First-principles data

When CsPbI₂Br perovskite (space group P4/mmm) is calculated with r2SCAN+D3(BJ), the electron effective mass m* is 0.18 m₀.

We ran HSE06@PBE on gallium niobate (space group C2/m) (ε_biax = +1.5% in the (010) plane) and found that its computed E_g is 5.59 eV.

When HfZrNbN₃ (space group P3m1) (ε_biax = +1.6% in the (0001) plane) is calculated with PBEsol, the computed E_g is 0.00 eV.

In the lab, ZrAs (P63/mmc) shows a volume of 20.16 Å³/atom (diffraction). When TiP-type zirconium monoarsenide (space group P6₃/mmc) (initialized in the P63/mmc phase) is calculated with PBE, the volume per atom is 20.6 Å3/atom.